Crystal, Space group, System, Theory, "Calculated direct gap E_g,dir [eV]", lab value
cubic sodium antimonide, "Fm3̄m, #225", -, DFT (PBEsol), 0.476, "Na3Sb (hexagonal, Na3As type, P63/mmc): band gap 1.1 eV (n-type)"
ilmenite-type magnesium metagermanate, -, -1% [0001] uniaxial strain, DFT (r2SCAN), 4.956, "unstrained MgGeO3 (Pbca): optical gap 5.68 eV (polycrystal, 295 K, diffuse reflectance)"